Relaxed structures from a DFT study of interstitial Zn in MgAl2O4 (Fd-3m)

They can include metastable forms and reference structures, such as a clean host or a free molecule. Learned potentials proposed many of the starting structures, and made any amorphous part.

A periodic cell (Al24Mg12O48Zn, charge -1, atomic moments summing to 0.5 μB), relaxed in r2SCAN with forces of up to 0.14 eV/Å left:
85
Lattice="-8.0847 -4.0424 4.0424 -4.0424 4.0424 8.0847 -4.0424 8.0847 -4.0424" pbc="T T T"
Al -4.052 6.071 -1.985
Al -6.062 8.098 -1.992
O -5.963 6.185 -1.895
O -4.167 6.204 -0.107
O -5.985 7.965 -0.101
O -10.009 3.877 -0.028
Al -8.094 4.017 0.017
Al -6.069 6.045 0
Al -1.983 2.117 0.127
O -6.186 4.123 0.087
O -7.986 5.928 0.098
O -3.801 2.037 0.205
Mg -7.01 0.889 0.917
Mg -11.121 5.053 1.032
Mg -7.066 9.118 1.012
O -3.932 0.115 1.891
O -8.011 4.121 1.899
O -6.24 5.893 1.868
O -10.227 1.918 1.973
O -2.103 1.922 2.006
Al -4.02 2.042 2.041
Al -6.085 3.974 1.987
Al -8.101 6.042 2.01
O -8.203 -0.116 2.15
Al -10.139 0.032 2.13
O -5.916 2.059 2.056
O -9.996 6.233 2.081
O -8.151 7.976 2.133
O -12.244 3.946 2.153
O -4.157 3.924 2.154
Mg -5.321 7.073 3.015
Mg -5.017 -0.992 3.063
Mg -9.085 3.012 3.102
O -6.042 3.787 3.839
O -4.141 2.13 3.932
Al -10.163 6.177 3.935
O -8.168 6.197 3.918
O -9.986 8.042 3.873
O -8.193 -1.873 4.003
O -9.953 -0.008 4.044
Al -8.062 0.029 4.049
Al -6.032 1.971 3.962
O -10.208 4.323 4.027
O -7.859 1.873 4.055
Al -12.143 4.08 4.052
Al -4.155 4.067 4.062
O -12.073 6.012 4.118
Al -8.093 8.099 4.081
O -6.135 0.092 4.156
O -6.216 8.222 4.234
O -7.989 10.003 4.199
O -4.736 5.775 4.409
Mg -6.742 5.212 4.932
Mg -11.124 1.119 5.133
Mg -11.055 9.066 5.093
O -9.71 2.458 5.637
Al -9.656 4.338 5.805
O -10.217 6.14 5.767
O -6.103 1.911 5.916
O -12.136 4.247 5.929
Al -6.021 0.047 6.03
O -7.952 0.18 5.969
Al -7.962 2.109 5.961
O -3.973 4.105 6.033
O -8.021 8.209 6.008
O -7.851 4.044 6.087
Al -12.131 6.094 6.051
O -14.068 6.154 6.233
Al -14.25 7.992 6.197
O -12.287 7.996 6.176
O -6.052 6.274 6.391
Mg -9.115 -0.92 7.079
Zn -11.116 2.835 7.068
Mg -5.096 3.015 7.134
Mg -9.095 6.97 7.129
O -9.715 4.598 7.612
O -8.099 2.187 7.957
Al -7.981 4.193 8.028
O -12.226 6.159 7.973
Al -14.136 6.039 8.156
O -10.251 0.101 8.308
O -6.121 4.199 8.259
Al -9.789 1.856 8.515
O -10.256 1.801 10.242
Al -12.251 2.02 10.166

A periodic cell (Al24Mg12O48Zn, charge -1, atomic moments summing to 0.5 μB), relaxed in r2SCAN with forces of up to 0.13 eV/Å left:
85
Lattice="-8.0847 -4.0424 4.0424 -4.0424 4.0424 8.0847 -4.0424 8.0847 -4.0424" pbc="T T T"
Al -6.085 8.017 -2.055
O -5.915 6.102 -1.986
Al -4.02 6.085 -2.002
O -6.042 7.829 -0.203
Al -6.031 6.014 -0.08
O -4.141 6.172 -0.11
Al -2.027 2.003 -0.001
O -9.953 4.034 0.002
Al -8.063 4.072 0.007
O -7.859 5.916 0.014
O -3.944 1.885 0.098
O -6.135 4.135 0.114
Mg -6.742 9.255 0.89
Mg -7.079 1.011 1.031
Mg -11.124 5.162 1.091
O -9.71 6.502 1.595
O -3.969 0.079 1.899
O -2.198 1.851 1.868
O -7.952 4.223 1.928
O -6.103 5.953 1.874
Al -7.962 6.152 1.919
Al -10.105 0.014 2.049
O -10.187 1.923 2.006
Al -4.059 2 2.009
Al -6.021 4.089 1.987
O -7.851 8.087 2.044
O -5.954 2.191 2.08
O -4.109 3.934 2.132
O -8.202 -0.096 2.152
O -12.242 3.924 2.154
Mg -9.114 3.123 3.037
Zn -11.114 6.877 3.027
Mg -5.043 -1.031 3.103
Mg -5.096 7.057 3.092
O -9.715 8.641 3.569
O -8.21 -1.88 3.935
O -10.028 -0.118 3.941
Al -6.119 2.134 3.934
O -4.125 2.154 3.918
O -5.943 3.999 3.873
O -8.099 6.229 3.916
O -6.165 0.281 4.027
Al -7.981 8.235 3.985
Al -8.102 0.038 4.051
O -8.03 1.97 4.117
Al -12.239 4.067 4.062
Al -4.05 4.056 4.08
O -6.121 8.242 4.216
O -7.845 10.122 4.247
O -10.25 4.141 4.267
O -12.82 5.775 4.41
Al -9.789 5.897 4.474
Mg -11.051 8.974 4.96
Mg -11.109 1.034 5.054
Mg -7.012 5.022 5.093
Al -5.614 0.296 5.804
O -6.174 2.097 5.766
O -8.093 0.205 5.928
O -7.974 8.201 5.933
O -12.057 4.104 6.033
O -3.979 4.166 6.006
Al -8.088 2.051 6.052
Al -12.25 6.062 6.124
O -10.026 2.111 6.233
Al -10.208 3.949 6.198
O -8.245 3.953 6.176
O -10.256 5.841 6.201
O -5.963 6.185 6.189
O -12.245 7.969 6.192
Al -14.182 8.117 6.172
O -14.137 6.274 6.392
Mg -9.362 -1.013 7.056
Mg -5.053 2.928 7.128
Mg -9.06 7.093 7.105
O -8.183 2.117 7.973
O -12.237 6.212 8.046
O -10.01 3.875 8.058
Al -8.095 4.017 8.102
O -12.031 1.917 8.24
Al -10.094 1.995 8.156
O -6.187 4.124 8.172
Al -14.111 6.16 8.211
O -10.258 0.136 8.276
O -10.228 1.917 10.057
Al -12.137 2.029 10.141
